DFT results

When Pt$_5$W (space group P$\bar{6}$2m) (at 6 GPa) is calculated with r2SCAN, the a-axis lattice constant is 4.783 Å, the unit-cell edge length c is 4.532 Å, the density is 21.44 g cm⁻³, the mean nearest-neighbor separation is 2.738 Å, the shortest Pt–neighbor distance in the first coordination shell is 2.716 Å and the distance from Pt to its farthest first-shell neighbor is 2.785 Å.
When Bi$_2$GeO$_5$ (space group Cmc2$_1$) (+2% biaxial strain in the (001) plane) is calculated with r2SCAN, the a-axis lattice constant is 16.04 Å, the b is 5.629 Å, the unit-cell edge length c is 5.364 Å, the density is 7.826 g cm⁻³, the mean nearest-neighbor separation is 1.957 Å and the shortest O–neighbor distance in the first coordination shell is 1.740 Å. As measured, Bi2GeO5 (Cmc21) has a = 15.667, b = 5.493, c = 5.376 Å (diffraction, on the paper's own axes).
When ZnInScSe$_3$ (space group Cmcm) (-1% biaxial strain in the (010) plane) is calculated with r2SCAN, the a-axis lattice constant is 3.900 Å, the b is 14.63 Å, the unit-cell edge length c is 10.33 Å, the density is 5.207 g cm⁻³, the mean nearest-neighbor separation is 2.630 Å and the shortest Se–neighbor distance in the first coordination shell is 2.412 Å.
When Al$_2$AgCo$_2$ (space group C2/m) is calculated with PBEsol, the a-axis lattice constant is 4.734 Å, the b is 2.728 Å, the unit-cell edge length c is 10.44 Å, the density is 6.976 g cm⁻³, the mean nearest-neighbor separation is 2.498 Å and the Ag–neighbour distance averaged over the 12 closest atoms is 2.776 Å.
When cubic Laves phase Ir$_2$Lu is calculated with r2SCAN, the a-axis lattice constant is 7.463 Å, the density is 17.88 g cm⁻³ and the mean nearest-neighbor separation is 2.790 Å. Experiment gives it a = 7.46 Å (diffraction).
When Al$_2$NP (space group Pmn2$_1$) (+1% biaxial strain in the (001) plane) is calculated with r2SCAN, the a-axis lattice constant is 3.459 Å, the b is 6.232 Å, the unit-cell edge length c is 5.503 Å, the density is 2.770 g cm⁻³, the mean nearest-neighbor separation is 2.025 Å and the shortest N–neighbor distance in the first coordination shell is 1.923 Å.
We ran r2SCAN on Pb$_5$SSe$_3$Te (space group I4mm) and found that its a-axis lattice constant is 4.394 Å, its unit-cell edge length c is 31.47 Å, its density is 7.831 g cm⁻³ and its mean nearest-neighbor separation is 2.952 Å.
We ran HSE06 on Hg$_2$Cd$_5$S$_6$Se (space group Imm2) and found that its a-axis lattice constant is 4.196 Å, its b is 4.196 Å, its unit-cell edge length c is 41.51 Å, its density is 5.610 g cm⁻³, its mean nearest-neighbor separation is 2.562 Å and its shortest Se–neighbor distance in the first coordination shell is 2.640 Å.
We ran PBEsol on WCs$_3$O$_3$F$_3$ (space group R3) and found that its a-axis lattice constant is 6.697 Å, its unit-cell edge length c is 16.36 Å, its density is 5.389 g cm⁻³ and its mean nearest-neighbor separation is 2.230 Å.
When disilicon dinitride oxide (space group Cmc2$_1$) is calculated with r2SCAN, the a-axis lattice constant is 8.888 Å, the b is 5.501 Å, the unit-cell edge length c is 4.856 Å, the density is 2.803 g cm⁻³, the mean nearest-neighbor separation is 1.663 Å and the shortest Si–neighbor distance in the first coordination shell is 1.625 Å. When it is measured, a = 8.871, b = 5.491, c = 4.85 Å (diffraction, on the paper's own axes) and the density is 2.81 g/cm³ (orthorhombic, theoretical (full) density).
When Cd3ZnS2Te2 (space group Pmm2) is calculated with r2SCAN, the a-axis lattice constant is 4.299 Å, the b is 4.351 Å, the unit-cell edge length c is 12.13 Å, the density is 5.284 g cm⁻³ and the mean nearest-neighbor separation is 2.601 Å.
When BaHBrCl (space group Pm) (at 4 GPa) is calculated with HSE06, the a-axis lattice constant is 5.141 Å, the b is 5.187 Å, the unit-cell edge length c is 7.322 Å, the density is 4.316 g cm⁻³, the mean nearest-neighbor separation is 2.429 Å and the shortest Br–neighbor distance in the first coordination shell is 2.780 Å.
When Sc2InGaN4 (space group Cmmm) (+2.4% biaxial strain in the (100) plane) is calculated with r2SCAN, the a-axis lattice constant is 6.273 Å, the b is 9.304 Å, the unit-cell edge length c is 3.225 Å, the density is 5.830 g cm⁻³, the mean nearest-neighbor separation is 2.221 Å and the shortest Sc–neighbor distance in the first coordination shell is 2.249 Å.
When Al$_4$PAs$_3$ (space group P$\bar{4}$m2) is calculated with r2SCAN, the a-axis lattice constant is 3.978 Å, the unit-cell edge length c is 11.24 Å, the density is 3.394 g cm⁻³ and the mean nearest-neighbor separation is 2.429 Å.
We ran r2SCAN on Al$_4$Ag (space group P$\bar{6}$m2) and found that its a-axis lattice constant is 2.871 Å, its unit-cell edge length c is 22.71 Å, its density is 4.421 g cm⁻³ and its mean nearest-neighbor separation is 2.803 Å.
We ran r2SCAN on BiY$_2$SbS$_6$ (space group Pm) and found that its a-axis lattice constant is 7.550 Å, its b is 4.061 Å, its unit-cell edge length c is 7.781 Å, its density is 4.887 g cm⁻³, its mean nearest-neighbor separation is 2.651 Å and its conventional unit cell angle β is 93.34 degrees.
When Ir$_2$SrBaGe$_6$ (space group Amm2) is calculated with PBEsol, the a-axis lattice constant is 6.348 Å, the b is 6.331 Å, the unit-cell edge length c is 10.11 Å, the density is 8.538 g cm⁻³ and the mean nearest-neighbor separation is 2.614 Å.
When Cd$_2$SSe (space group I4$_1$/amd) is calculated with r2SCAN, the a-axis lattice constant is 5.576 Å, the unit-cell edge length c is 11.13 Å, the density is 6.446 g cm⁻³, the mean nearest-neighbor separation is 2.724 Å, the shortest Cd–neighbor distance in the first coordination shell is 2.702 Å and the distance from Cd to its farthest first-shell neighbor is 2.863 Å.
We ran r2SCAN+D3(BJ) on ZrPtS3Te (space group P3m1) (-0.5% biaxial strain in the (0001) plane) and found that its a-axis lattice constant is 3.700 Å, its unit-cell edge length c is 11.50 Å, its density is 6.212 g cm⁻³, its mean nearest-neighbor separation is 2.538 Å, its shortest Pt–neighbor distance in the first coordination shell is 2.462 Å and its distance from Pt to its farthest first-shell neighbor is 2.599 Å.
When In$_2$AuAg (space group P4/mmm) (at 10 GPa) is calculated with r2SCAN, the a-axis lattice constant is 3.612 Å, the unit-cell edge length c is 5.723 Å, the density is 11.88 g cm⁻³, the mean nearest-neighbor separation is 2.856 Å and the mean distance d$_{avg}$ of the 8 nearest atoms from the Ag site is 2.913 Å.
We ran r2SCAN on Ni$_3$Nb (space group Pmmn) (+0.8% biaxial strain in the (010) plane) and found that its a-axis lattice constant is 4.248 Å, its b is 5.035 Å, its unit-cell edge length c is 4.548 Å, its density is 9.184 g cm⁻³, its mean nearest-neighbor separation is 2.506 Å and its shortest Nb–neighbor distance in the first coordination shell is 2.522 Å. When Ni3Nb (Pmmn) is measured, a = 4.25, b = 5.11, c = 4.54 Å (diffraction, on the paper's own axes).
When NiRhLaCa (space group Amm2) is calculated with PBEsol, the a-axis lattice constant is 4.082 Å, the b is 3.995 Å, the unit-cell edge length c is 10.67 Å, the density is 6.500 g cm⁻³ and the mean nearest-neighbor separation is 2.733 Å.
We ran PBEsol on magnesite (magnesium carbonate) (space group R$\bar{3}$c) (-0.75% biaxial strain in the (0001) plane) and found that its a-axis lattice constant is 4.614 Å, its unit-cell edge length c is 14.98 Å, its density is 3.043 g cm⁻³, its mean nearest-neighbor separation is 1.451 Å, its shortest O–neighbor distance in the first coordination shell is 1.291 Å and its distance from O to its farthest first-shell neighbor is 1.291 Å. In experiments on unstrained MgCO3 (magnesite, R-3c), a = 4.63, c = 15.02 Å and the density is 3.04 g/cm³ (synthetic).
We ran PBEsol on HgZnAg$_8$Sr$_2$ (space group P$\bar{6}$m2) and found that its a-axis lattice constant is 5.692 Å, its unit-cell edge length c is 8.969 Å, its density is 8.606 g cm⁻³ and its mean nearest-neighbor separation is 2.838 Å.
When BiMgAg (space group F$\bar{4}$3m) (at 3 GPa) is calculated with r2SCAN, the a-axis lattice constant is 6.573 Å, the density is 7.981 g cm⁻³, the mean nearest-neighbor separation is 2.846 Å and the mean distance d$_{avg}$ of the 8 nearest atoms from the Ag site is 2.846 Å.
We ran r2SCAN on Al$_4$GaSb$_3$As$_2$ (space group R3m) and found that its a-axis lattice constant is 4.229 Å, its unit-cell edge length c is 51.87 Å, its density is 4.296 g cm⁻³ and its mean nearest-neighbor separation is 2.553 Å.
When AlSbO$_2$ (space group C2/m) is calculated with PBEsol, the a-axis lattice constant is 5.218 Å, the b is 3.012 Å, the unit-cell edge length c is 6.743 Å, the density is 5.862 g cm⁻³, the mean nearest-neighbor separation is 2.062 Å and the Sb–neighbour distance averaged over the 2 closest atoms is 2.321 Å.
When GaRh$_6$Mo (space group P4/mmm) is calculated with r2SCAN, the a-axis lattice constant is 5.404 Å, the unit-cell edge length c is 3.804 Å, the density is 11.71 g cm⁻³ and the mean nearest-neighbor separation is 2.681 Å.
When KNaIn2Si2 (space group P4mm) is calculated with r2SCAN, the a-axis lattice constant is 4.505 Å, the unit-cell edge length c is 7.896 Å, the density is 3.604 g cm⁻³ and the mean nearest-neighbor separation is 2.988 Å.
We ran r2SCAN on Ag$_2$Te$_2$S (space group C2/m) and found that its a-axis lattice constant is 17.31 Å, its b is 4.355 Å, its unit-cell edge length c is 7.259 Å, its density is 6.106 g cm⁻³, its mean nearest-neighbor separation is 2.561 Å and its conventional unit cell angle β is 90.62 degrees.
When TiSi2-type titanium digermanide (-0.5% biaxial strain in the (001) plane) is calculated with r2SCAN, the a-axis lattice constant is 5.020 Å, the b is 8.582 Å, the unit-cell edge length c is 8.752 Å, the density is 6.804 g cm⁻³, the mean nearest-neighbor separation is 2.618 Å and the shortest Ge–neighbor distance in the first coordination shell is 2.618 Å. In experiments on TiGe2 (Fddd), a = 8.611, b = 5.031, c = 8.789 Å (powder XRD, on the paper's own axes). In experiments on unstrained TiGe2 (TiSi2 type, Fddd), the density is 6.69 g/cm³ (X-ray).
When SnSi3 (space group Pmma) (-1% uniaxial strain along [001]) is calculated with r2SCAN, the a-axis lattice constant is 4.004 Å, the b is 4.060 Å, the unit-cell edge length c is 11.41 Å, the density is 3.633 g cm⁻³, the mean nearest-neighbor separation is 2.427 Å and the shortest Si–neighbor distance in the first coordination shell is 2.384 Å.